Ge₂SbScTe₅ (P3m1), -3% biaxial strain in the (0001) plane
functional: rev-vdW-DF2
strain perpendicular to the (0001) plane: 2.408 %

R8 Si (R-3)
functional: GFN1-xTB (tight binding)
average volume per atom: 20 Å³ per atom
observed: Si (Fd-3m): volume 20.02 Å³/atom (300 K, diffraction)

orthorhombic nickel monogermanide (Pnma)
functional: DFT (PBE)
N(E) within ~0.4 eV of EF: 0.312 states/eV per atom

PbPt3S4Se4 (P2/m)
functional: DFT-LDA
N(E) within ~0.4 eV of EF: 0.270 states/eV per atom

Al₂GaN₆Sc₃ (Amm2), +2.4% biaxial strain in the (100) plane, other dimensions held
functional: LAK
theoretical smallest direct gap: 2.120 eV

Al₂CoRu (P4/mmm), -2.4% biaxial strain in the (001) plane
functional: SevenNet-l3i5 (machine-learned potential)
E(ε) − E(0): 15.02 meV per atom
mean in-plane normal stress in the tension-positive convention: -7.978 GPa

CrN₂Ti (R-3m), at 4.5 GPa
functional: DFT (PBEsol)
lattice parameter along the a axis: 2.966 Å
cell length c: 13.74 Å
D_calc: 6.086 g/cm3
⟨dNN⟩: 2.050 Å
shortest N–X distance (X in the first shell): 2.039 Å
maximum distance from N to its first-shell neighbors: 2.081 Å

BiKMg (P4/nmm)
functional: PBEsol+SOC
heat of formation: -0.5 eV/atom

InSn (Pm-3m)
functional: MACE-MPA-0 (machine-learned potential)
average volume per atom: 27 Å³ per atom

InGa2N3 (P3m1), -1.2% uniaxial strain along [1-100]
functional: HSE06@PBE
theoretical energy gap: 1.5 eV

Ag₈KLuSb₄ (C2/m)
functional: DFT (PBE)
heat of formation: -0.2 eV/atom

Ta2O5 (I4/mmm)
functional: RPBE
average volume per atom: 19 Å³ per atom
observed: Ta2O5 (Pmmm): volume 12.73 Å³/atom (diffraction)

B2 AuZn (Pm-3m), at 8 GPa
functional: DFT (PBEsol)
lattice parameter along the a axis: 3.078 Å
D_calc: 14.94 g/cm3
⟨dNN⟩: 2.666 Å
shortest Zn–X distance (X in the first shell): 2.666 Å
maximum distance from Zn to its first-shell neighbors: 2.666 Å
(V − V0)/V0: -4.816 %
observed: AuZn (CsCl type (B2), Pm-3m) at ambient pressure: a = 3.152 Å

YAg (Cmcm)
functional: DFT (PBEsol)
N(E) within ~0.2 eV of EF: 0.861 states/eV per atom
Fermi-surface average of vF: 3.199 10⁵ m/s

zirconium titanate (Pmma), +1.5% uniaxial strain along [010]
functional: r2SCAN meta-GGA
CBM effective mass: 0.78 m₀

AlIn₂O₆Sc (R3)
functional: r2SCAN meta-GGA
CBM effective mass: 0.36 m₀